DFT results

With DFT (PBEsol), we obtain for LaRhSn3 (I4mm) a N(E) within ~0.2 eV of E<sub>F</sub> of 0.367 states/eV per atom.
With rev-vdW-DF2, we obtain for CdPbTe<sub>2</sub> (#31) (remark: doubtful) a harmonic average of the effective mass of holes over crystal directions of 0.371 mₑ.
With DFT (PBEsol), we obtain for Sn<sub>2</sub>WFe (#4) (biaxially strained by +1.6% in the (010) plane) a N(E) within ~0.2 eV of E<sub>F</sub> of 0.791 states/eV per atom, an electron spin polarization in an energy window around E<sub>F</sub> of -51.37 %, a largest single-site spin moment (m<sub>max</sub>) of 2.142 μ_B, an E<sub>strained</sub> − E<sub>unstrained</sub> of 6.478 meV per atom and a mean in-plane stress σ<sub>∥</sub> (positive = tensile) of 3.373 GPa.
Calculations on w-indium nitride with TPSS yield an average volume per atom of 16.0 Å³/atom. Measurements on InN (P63mc) find a volume of 15.39 Å³/atom (diffraction).
Calculations on a two-dimensional structure of MoWSe<sub>4</sub> (+2% in-plane biaxial strain) with HSE03 yield an ionization energy of 5.59 eV.
Calculations on VLi<sub>8</sub>O<sub>6</sub> (#148) (biaxially strained by +1.5% in the (0001) plane) with DFT (PBEsol) (remark: doubtful: the average over energy may be far from the value at the Fermi level itself, and can even change the other way) yield a N(E) within ~0.4 eV of E<sub>F</sub> of 0.242 states/eV per atom.
Calculations on NiRu<sub>2</sub>Rh (#156) with DFT (PBE) yield an average volume per atom of 13.3 Å³/atom.
Calculations on CdZn<sub>7</sub>S<sub>8</sub> (#156) (keeping the MgZn<sub>7</sub>S<sub>8</sub> lattice) with HSE06@PBE yield a theoretical smallest direct gap of 3.049 eV.
Calculations on Al<sub>3</sub>InP<sub>2</sub>As<sub>2</sub> (#160) (under biaxial strain of -2.25% in the (0001) plane, other dimensions fixed) with PET-MAD-S 1.6 (machine-learned potential) yield an E<sub>strained</sub> − E<sub>unstrained</sub> of 13.05 meV per atom and a mean in-plane stress σ<sub>∥</sub> (positive = tensile) of -4.253 GPa.
Calculations on Nb<sub>2</sub>Ti<sub>2</sub>HfN<sub>5</sub> (#160) (-3% uniaxial deformation along [11-20]) with SevenNet-0 (machine-learned potential) yield an E<sub>strained</sub> − E<sub>unstrained</sub> of 5.370 meV per atom and a uniaxial tensile stress (negative in compression) of -5.299 GPa.
Calculations on VTaAl<sub>2</sub>O<sub>8</sub> (#3) with DFT (PBE) yield an average electron effective mass of 2.93 mₑ.
Calculations on HfAlLuO<sub>5</sub> (#38) (under 6 GPa) with optB88-vdW yield a theoretical smallest direct gap of 3.681 eV.